DFT (PBEsol) predicts that SrTiN2O8 [C2/c] (-2.4% biaxial strain in the (100) plane) (remark: doubtful) has a mean electron mass of 3.61 m_e.
r2SCAN meta-GGA predicts that rhombohedral Ga5N2PAs2 [#160] (-2.4% (0001) biaxial strain) has a lattice constant a of 3.574 Å, a lattice constant c of 45.67 Å, a density of 5.496 g/cm³, a mean distance to the nearest neighbour of 2.148 Å, a shortest distance from P to its first shell of neighbours of 2.270 Å and a longest distance from P to its first shell of neighbours of 2.308 Å.
HISS gives tetragonal Co4Pt5Cu [#123] (+3% (001) biaxial strain, out-of-plane dimension fixed) a calculated band gap of 0.00 eV.
mBEEF gives Fe3Sn [P63/mmc] (+1% uniaxial strain along [1-100]) a density of states within about 0.2 eV of the Fermi level of 0.554 states/eV per atom, a spin polarisation near the Fermi level of -27.23 % and a largest spin moment on one atom of 2.552 μB. Measurements on unstrained Fe3Sn (P63/mmc) find an ordered moment of 2.2 μB (for Fe, saturation magnetisation).
DFT (PBEsol) gives hexagonal CaCu [#194] (lattice fixed to that of SrCu) a density of states within about 0.2 eV of the Fermi level of 0.619 states/eV per atom, a shear modulus (Hill average) of 8.48 GPa, a Young's modulus (Hill average) of 20.46 GPa, an elastic constant C11 of 48.57 GPa, an elastic constant C12 of 19.12 GPa and an elastic constant C13 of -1.17 GPa.
HSE06 hybrid DFT gives Cu2MnSnS4 [Fmm2] a volume of 20.8 Å³/atom.
PET-OMat-S (machine-learned potential) predicts that cubic Zr4Ni5Ag3Sn4 [#215] has a volume of 17.2 Å³/atom.
EAM (force field) gives FePd2Ni [P2/m] (at 8 GPa) a volume of 12.7 Å³/atom.
rev-vdW-DF2 gives trigonal V2Pt2Se5Te3 [#156] (ferromagnetic order) a volume of 22.6 Å³/atom.
HLE17 predicts that orthorhombic SrSnS3 [#63] has a hole mass (harmonic mean over directions) of 0.683 m_e.
HSE06+D3 predicts that carbon dioxide-III (+2.4% [100] uniaxial strain, lateral dimensions fixed) has a mean distance to the nearest neighbour of 1.162 Å, a shortest distance from C to its first shell of neighbours of 1.162 Å and a longest distance from C to its first shell of neighbours of 1.162 Å.
CAM-B3LYP predicts that trigonal Pb3Cl4Br2 [#164] has a calculated smallest direct gap of 6.803 eV.